{"compound": "CdSnSCl2", "space_group": "Cmcm", "system": "two-dimensional structure, 2-layer", "method": "r2SCAN+rVV10", "ionization potential (IP) [eV]": 6.07}
{"compound": "HgZn2SSe2", "space_group": "I-4m2", "method": "r²SCAN", "cell parameter a [angstrom]": 4.035, "lattice parameter c [angstrom]": 17.46}
{"compound": "Be12Fe", "space_group": "I4/mmm", "system": "substitutional Cu impurity at the Fe site, 1 of 4 replaced", "method": "HSE", "D(E) averaged from about 0.4 eV below to about 0.4 eV above EF [states/eV per atom]": 0.125}
{"compound": "ordered Cs2S0.5Se0.5", "space_group": "R-3m", "system": "neutral Se on the S site, 24 atoms per supercell, pure elements as reference", "method": "r²SCAN", "formation energy E_f [eV]": -0.12}
{"compound": "Sr2PtH4", "space_group": "I4/mmm", "system": "neutral Pt vacancy, 35-atom cell, from the pure elements", "method": "r2SCAN+rVV10", "formation energy E_f [eV]": 2.10}
{"compound": "Li2IrCl6 (lithium hexachloroiridate(IV))", "space_group": "R-3", "system": "two-dimensional structure, 1 monolayer", "method": "rVV10", "work function Φ [eV]": 7.02}
{"compound": "RbAgCl3", "space_group": "C2/c", "method": "SevenNet-l3i5 (machine-learned potential)", "remark": "doubtful: it relaxed to a cell whose proportions differ from the given one's by over 8%", "compression modulus [GPa]": 12}
{"compound": "Cu3AsS4", "space_group": "Pmn2_1", "system": "substitutional Ir impurity at the As site, 1 of 4 replaced", "method": "evGW0@r2SCAN", "theoretical max. energy gap near EF [eV]": 0.454, "theoretical E_LUMO − E_HOMO [eV]": 0.454, "experiment": "undoped Cu3AsS4 (Pmn21): band gap 1.24 eV"}